Computed values

With HSE06, we obtain for Be2SiO4 (beryllium silicate) (R-3) a theoretical smallest valence-to-conduction band separation at the same k-point of 7.96 eV. Measurements on it find a band gap of 8.5 eV (single crystal, 300 K, estimate from VUV reflection and luminescence excitation spectra).
Calculations on B3 aluminum arsenide with PBE0 yield a theoretical smallest valence-to-conduction band separation at the same k-point of 3.49 eV. When AlAs (F-43m) is measured, the smallest direct gap is 3.03 eV (zinc blende, 300 K).
Calculations on CsCl-type thallium bromide (on the r2SCAN+rVV10 structure) with LC-ωPBE yield a theoretical smallest valence-to-conduction band separation at the same k-point of 6.65 eV. Experimentally, TlBr (Pm-3m) has a smallest direct gap of 3.05 eV (optical).
Calculations on Ba2CuTeO6 (C2/m) (on the r2SCAN structure) with HLE17 yield a theoretical smallest valence-to-conduction band separation at the same k-point of 1.10 eV.
Calculations on TlPbI3 (thallium lead iodide) (Cmcm) (on the r2SCAN+rVV10 structure) with LC-ωPBE yield a theoretical smallest valence-to-conduction band separation at the same k-point of 7.11 eV. Measurements on TlPbI3 (Cmcm) find a band gap of 2.3 eV.
With HSE06 with spin-orbit coupling, we obtain for cubic zirconium tungstate (P213) (on the r2SCAN structure) a theoretical smallest valence-to-conduction band separation at the same k-point of 5.24 eV. In experiments on it, the band gap is 4.0 eV (powder).
Calculations on InSb2S4Cl (C2/m) (on the r2SCAN+rVV10 structure) with r²SCAN0 yield a theoretical smallest valence-to-conduction band separation at the same k-point of 3.02 eV. In experiments on InSb2S4Cl (C2/m), the band gap is 1.8 eV (UV-vis diffuse reflectance).
Calculations on marcasite-type ruthenium diphosphide (on the r2SCAN structure) with HLE17 yield a theoretical smallest valence-to-conduction band separation at the same k-point of 1.01 eV.